Q: What does rev-vdW-DF2 give for Ge2SeTe in No. 8?
A: The compression modulus is 28 GPa.
As measured, Ge2SeTe (alloy, R3m) has a bulk modulus of 43 GPa (synchrotron powder XRD in a diamond anvil cell).

Task: estimate the SCAN result for bismuth monotelluride (BiTe) in No. 225.
Answer: ΔH_f 0.0 eV per atom
In the lab, BiTe (P-3m1) shows a formation enthalpy of -34 kJ/mol (298 K, EMF of concentration cells).

Task: estimate the DFT-HSE06 result for SrAg2Te2 in No. 15.
Answer: ΔH_f -0.8 eV per atom

Q: What does DFT-r2SCAN give for Mg3Hg4STe6 in R3m?
A: The ΔH_f is -0.6 eV per atom.